DFT results

RbSn2PCl6 in P4/mmm / DFT-PBEsol / average volume per atom: 30.2 A^3/atom
Al, at 1.5 GPa / r2SCAN+D4 / average volume per atom: 15.4 A^3/atom [experiment: Al (Fm-3m) at ambient pressure: volume 16.41 Å³/atom (diffraction)]
ordered In0.5Al0.5P in P-4m2, +1.6% biaxial strain in the (001) plane / PET-MAD-S 1.6 (machine-learned potential) / average volume per atom: 23.3 A^3/atom
aluminum sulfide Al2S3 in R-3c / DFT-PBE / average volume per atom: 17.6 A^3/atom